Calculated properties

formula & space group & case & theory & remark & result & observed \\
\hline
PtIr & R-3m & lattice parameters set to PtCu values & PBEsol & - & density of electronic states g(E) within roughly 0.2 eV on either side of the Fermi level 1.105 states/eV per atom; mean magnitude of the group velocity on the Fermi surface 5.686 10⁵ m/s & - \\
MnGe3S2Se2 & Imm2 & +3% biaxial strain in the (001) plane, other dimensions held & PBE & - & net spin moment 0.62 μB/atom & - \\
ordered RbBr0.5I0.5 & P4/mmm & - & PBE & - & E_form -1.67 eV atom⁻¹ & - \\
PbSiGe2 & R3m & +2.4% uniaxial strain parallel to [0001] & PBE & - & lattice constant a 4.205 Å; lattice constant c 21.62 Å; calculated density 5.725 g/cm3; avg. NN distance r_NN 2.531 Å; minimum first-shell coordination distance d_min of Ge 2.440 Å; maximum first-shell bond length around germanium 2.827 Å & - \\
ordered NiGe0.25Si0.75 & R3 & +2.4% uniaxial strain parallel to [1-100] & LDA & - & density of electronic states g(E) within roughly 0.2 eV on either side of the Fermi level 0.335 states/eV per atom; strain-induced change in total energy 2.789 meV per atom; applied uniaxial stress (σ > 0 for tension) 3.245 GPa & - \\
MgZnCl4 & C2/m & - & MACE-MPA-0+D3(BJ) (machine-learned potential) & without LO-TO splitting & top zone-centre optical mode 307 cm^-1 & - \\
α-Ge3N4 & - & - & PBEsol & - & cell volume per atom 12.5 Å^3/atom & - \\
ordered NdAl0.5Ga0.5O3 & R-3 & under biaxial strain of +1.5% in the (0001) plane & PBEsol & - & lattice constant a 5.473 Å; lattice constant c 12.84 Å; calculated density 7.195 g/cm3; avg. NN distance r_NN 2.006 Å; minimum first-shell coordination distance d_min of O 1.909 Å; maximum first-shell bond length around oxygen 1.982 Å & - \\
SiO2 & P6222 & - & LDA & without LO-TO splitting & top zone-centre optical mode 1190 cm^-1 & SiO2 (P42/mnm): highest zone-centre phonon = 966.2 cm⁻¹ (Raman) \\
CuAlO2 & Pna21 & - & rigid-ion Morse (force field) & doubtful: it relaxed to a cell whose proportions differ from the given one's by over 8% & minimum optical phonon frequency ω_min at the Γ point (imaginary modes negative) 115.9 cm^-1 & - \\
MnAl & Pm-3m & - & PBE & not the ground state & cell volume per atom 13.2 Å^3/atom & - \\
Cs2SbNbO6 & P4/mmm & - & MACE-MPA-0 (machine-learned potential) & - & single-crystal elastic constant C44 90.45 GPa; Poisson's ratio (Hill) 0.212; polycrystalline P-wave velocity 6.134 km s⁻¹; transverse sound velocity v_t of the polycrystalline aggregate 3.706 km s⁻¹; Debye temperature from elastic constants 498.9 K & - \\
YPd3Ge & P4mm & under biaxial strain of +2% in the (001) plane & r²SCAN & - & cell volume per atom 18.5 Å^3/atom & - \\
MgSnAs2 & R3m & - & PET-MAD-S 1.6 (machine-learned potential) & - & cell volume per atom 27.9 Å^3/atom & - \\
NiAl2 & P-3m1 & - & LDA & without LO-TO splitting & top zone-centre optical mode 372 cm^-1 & - \\
ordered In0.75Ga0.25Se0.5S0.5 & P3m1 & - & PBE0@PBE & - & theoretical lowest direct bandgap 1.717 eV & - \\
Fe3Co2Pd & P4/mmm & lattice parameters set to Fe3Co2Ni values & PBE & - & density of electronic states g(E) within roughly 0.2 eV on either side of the Fermi level 0.965 states/eV per atom; near-E_F spin polarization -73.57 %; largest single-site spin moment (m_max) 2.748 μB & - \\
PbBr2 & Cmce & under biaxial strain of +3% in the (001) plane & rev-vdW-DF2 & - & theoretical electronic band gap 2.31 eV & unstrained PbBr2 (Pnma): band gap = 4.23 eV (from exciton spectrum) \\
hexagonal YGaO3 & P6_3cm & - & HSE03 & - & theoretical electronic band gap 4.49 eV & - \\
PtPdNi2Si4 & Pm & under biaxial strain of -1.2% in the (100) plane & PBE & - & density of electronic states g(E) within roughly 0.4 eV on either side of the Fermi level 0.269 states/eV per atom & - \\
SnGe2O6 & C222 & - & PBEsol & - & theoretical electronic band gap 2.55 eV & - \\
YGa2Al3N6 & P3m1 & - & PET-OMat-S (machine-learned potential) & - & minimum optical phonon frequency ω_min at the Γ point (imaginary modes negative) 48.80 cm^-1 & - \\
In2Ga2SSe3 & - & sheet & RPBE & - & average electron effective mass 0.23 m_e & - \\
willemite-II Si3N4 & - & - & LDA & - & theoretical lowest direct bandgap 4.103 eV & Si3N4 (cubic spinel, Fd-3m): band gap = 4.8 eV (powder, soft X-ray absorption and emission spectroscopy) \\